DFT results

At the r²SCAN+D3(BJ)-ATM+SOC level, Al₄Cu₅Pt [P3m1] (biaxially strained by -2.4% in the (0001) plane) shows a near-Fermi-level density of states (DOS, window half-width ≈ 0.2 eV) of 0.293 states/eV per atom.

According to r²SCAN+D3(BJ), FeS₆V₂ [C2/m] has a lattice constant a of 14.83 Å, a b of 3.182 Å, a lattice constant c of 6.877 Å, a density of 3.829 g cm⁻³, an avg. NN distance r_NN of 2.252 Å and a conventional unit cell angle β of 110.7 °.

At the r2SCAN meta-GGA level, SrCu2SiS4 [I-42m] shows a median optical excitation energy of 6.214 eV.

According to r2SCAN meta-GGA, Gd₂InPd₆ [P-3m1] ([0001] axis strained uniaxially by +0.75%) has a spin polarisation near the Fermi level of 5.36 %, a maximum local spin moment of 7.091 μ_B, a strain energy per atom of 0.261 meV atom⁻¹ and a uniaxial stress (tension positive) of 0.533 GPa.

At the r2SCAN meta-GGA level, Al₂CoFeIr₂Ti₂ [P-4m2] shows a magnetization M of 0.12 μB per atom.

According to MACE-MPA-0 (machine-learned potential), Ta2MoRe [Fm-3m] has a formation energy per atom of -0.35 eV atom⁻¹.

According to GGA-PBEsol, Pd4InSn2Sb [Pmm2] has a bulk elastic modulus of 120 GPa.

At the SOGGA level, InMgZn [C2/m] shows a calculated E_gap of 0.00 eV.

At the EAM (force field) level, Mo₄Ti [C2/m] shows an atomic volume of 16.0 Å3/atom.

According to optB88-vdW, cubic Laves phase Cr₂Ta has an atomic volume of 13.7 Å3/atom. In experiments on Cr2Ta (P63/mmc), the volume is 14.11 Å³/atom (diffraction).

According to r²SCAN+D3(BJ), S₂TaTe₂W [P3m1] (biaxially strained by -3.6% in the (0001) plane) (remark: doubtful: the average over energy may be far from the value at the Fermi level itself, and can even change the other way) has a near-Fermi-level density of states (DOS, window half-width ≈ 0.4 eV) of 0.491 states/eV per atom.

At the GGA-PBEsol level, AsMn₃ [Pm-3n] shows a near-Fermi-level density of states (DOS, window half-width ≈ 0.2 eV) of 1.507 states/eV per atom, a spin polarisation near the Fermi level of 48.35 %, a G_VRH of 51.02 GPa, a Young's modulus E in the Hill approximation of 141.5 GPa, a C11 of 255.1 GPa and a C12 of 185.5 GPa.